compound  space group  case  method  remark  highest Γ-point phonon frequency [cm-1]  experiment
rhombohedral Pb₄SnSe₂Te₃  R3m  ε_biax = -1.5% in the (0001) plane  r²SCAN  without LO-TO splitting  143  -
K2NiF4-type Ca₂SiO₄  -  -  rev-vdW-DF2  without LO-TO splitting  737  -
In2Al2PBi3  P3m1  on the lattice of In2Al2PSb3  PET-MAD-S 1.6 (machine-learned potential)  without LO-TO splitting  435  -
triclinic CuAgIn₂Se₂Te₂  P1  -  PET-OMat-S (machine-learned potential)  without LO-TO splitting  186  -
monoclinic Ca₆Te₂Se₃  C2/m  -  LDA  without LO-TO splitting  248  -
trigonal Ti₂Mo₂S₅Se₃  P3m1  -  rVV10  without LO-TO splitting  413  -
Sr4OSe3  Pmmm  -  PBEsol  without LO-TO splitting  236  -
B4 ZnO  -  under +4.5% shear between [1-100] and [11-20]  Tersoff (force field)  without LO-TO splitting  683  unstrained ZnO (P63mc): highest zone-centre phonon 551.7 cm⁻¹ (single crystal, 10 K, inelastic neutron scattering)
cubic LaAuCu₄  F-43m  -  PET-OMat-S (machine-learned potential)  without LO-TO splitting  234  -
ScAu2Ga  Fm-3m  -  BEEF-vdW  without LO-TO splitting  176  -
rhombohedral CdGa₄Sb₄Se  R3m  -  PBEsol  without LO-TO splitting  237  -
tetragonal ordered Hf₀.₅Ti₀.₅O₂  I4₁md  [001] axis strained uniaxially by +2.4%  HSE06  without LO-TO splitting  819  -
double perovskite Sr₂AlNbO₆  -  +1% biaxial (110) strain at constant perpendicular cell length  PBEsol  without LO-TO splitting  816  -
trigonal Sn₂As₂Te₅  P-3m1  ε_biax = +1% in the (0001) plane  rVV10  without LO-TO splitting  160  -
trigonal HfZrSe₂Te₂  P-3m1  ε_biax = -0.5% in the (0001) plane  rVV10  without LO-TO splitting  216  -
monoclinic K₂GaYO₄  P2/m  using the K₂GaInO₄ cell parameters  HSE06  without LO-TO splitting  592  -
monoclinic Ba₂CN₂Cl₂  C2/m  -  N12  without LO-TO splitting  2091  -
Sr2SeH2  I4/mmm  -  PET-MAD-S 1.6+D3(BJ) (machine-learned potential)  without LO-TO splitting  981  -
tetragonal Y₃Co₂Ga  P4/mmm  ε_biax = -0.75% in the (001) plane  r²SCAN  without LO-TO splitting  187  -
BeCdZn2S4  R3m  +3% biaxial strain in the (0001) plane, other dimensions held  r²SCAN  without LO-TO splitting  585  -
rhombohedral MgGa₂HfO₆  R3  -  MACE-MPA-0 (machine-learned potential)  without LO-TO splitting  659  -
tetragonal Ti₅VAu₂  P-4m2  -  PBEsol  without LO-TO splitting  334  -
Ga3AlPSb3  R3m  -  r²SCAN  without LO-TO splitting  422  -
cubic HfAuLi₂  F-43m  -  LDA  without LO-TO splitting  407  -
MgHfIrGa  F-43m  -  HSE06  without LO-TO splitting  283  -
monoclinic Pt₂P₃N  P2₁  [010] axis strained uniaxially by -3%  PBEsol  without LO-TO splitting  702  -
tetragonal V₃Mo₅  P4/mmm  at p = 12 GPa  PBEsol  without LO-TO splitting  329  -
BaZn2AlGe  Imm2  -  PBEsol  without LO-TO splitting  265  -
rhombohedral Nb₂Ru₃Sn₂  R3m  -  MACE-MPA-0 (machine-learned potential)  without LO-TO splitting  236  -
CsO3Br  R3m  -  PBEsol  without LO-TO splitting  776  -
trigonal LaTiTaO₆  P-31c  -  r2SCAN+D3(BJ)-ATM  without LO-TO splitting  760  -
rock-salt CaO  -  under +3.6% shear between [110] and [001]  r2SCAN+D4  without LO-TO splitting  289  unstrained CaO (Fm-3m): highest zone-centre phonon 295 cm⁻¹ (infrared dielectric response)